{"compound": "KCu₄AsS₄", "space_group": "P2₁, no. 4", "method": "MS2", "lattice constant a [Å]": 6.482, "lattice constant b [Å]": 6.327, "lattice constant c [Å]": 9.570, "cell angle β [degrees]": 103.14}
{"compound": "rutile MnF₂", "space_group": "P4₂/mnm, no. 136", "method": "DFT (PBE)", "lattice constant a [Å]": 4.943, "lattice constant c [Å]": 3.322, "observed": "a = 4.875, c = 3.291 Å (rutile)"}
{"compound": "MnGeAs₂", "space_group": "I4̄2d, no. 122", "method": "HSEsol", "lattice constant a [Å]": 5.818, "lattice constant c [Å]": 10.980}
{"compound": "CeIn3", "space_group": "Pm-3m", "method": "DFT (PBEsol)", "lattice constant a [Å]": 4.624, "observed": "a = 4.69 Å (single crystal, powder X-ray diffraction)"}
{"compound": "Tl₄CdI₆", "space_group": "P4/mnc, no. 128", "method": "r2SCAN+D3", "lattice constant a [Å]": 9.151, "lattice constant c [Å]": 9.739, "observed": "a = 9.229, c = 9.605 Å (293 K, diffraction)"}
{"compound": "Sm4GaSbS9", "space_group": "Aea2", "method": "DFT (PBE)", "lattice constant a [Å]": 13.737, "lattice constant b [Å]": 14.103, "lattice constant c [Å]": 14.433, "observed": "a = 13.64, b = 13.983, c = 14.166 Å (293 K, diffraction, on the paper's own axes)"}
{"compound": "CsIO3", "space_group": "R3m", "method": "optB86b-vdW", "lattice constant a [Å]": 6.545, "lattice constant c [Å]": 8.057, "observed": "a = 6.605, c = 8.087 Å (296 K, diffraction)"}
{"compound": "Na2ZnGe2Se6", "space_group": "I4/mcm", "method": "HSEsol", "lattice constant a [Å]": 7.765, "lattice constant c [Å]": 18.689, "observed": "a = 7.757, c = 18.734 Å (293 K, diffraction)"}
{"compound": "In(OH)3", "space_group": "R-3", "method": "BEEF-vdW", "lattice constant a [Å]": 11.582, "lattice constant c [Å]": 7.007}
{"compound": "chalcopyrite AgAlSe2", "space_group": "I-42d", "method": "vdW-DF-cx", "lattice constant a [Å]": 5.961, "lattice constant c [Å]": 10.962, "observed": "a = 5.968, c = 10.77 Å (chalcopyrite, 298 K)"}
{"compound": "KIn(TeO₃)₂", "space_group": "Pnma, no. 62", "method": "MS2", "lattice constant a [Å]": 13.345, "lattice constant b [Å]": 5.847, "lattice constant c [Å]": 8.309, "observed": "a = 13.304, b = 5.834, c = 8.251 Å (298 K, diffraction, on the paper's own axes)"}
{"compound": "SrIn2As2", "space_group": "P63/mmc", "method": "PBE0", "lattice constant a [Å]": 4.244, "lattice constant c [Å]": 18.214, "observed": "a = 4.215, c = 18.067 Å (hexagonal)"}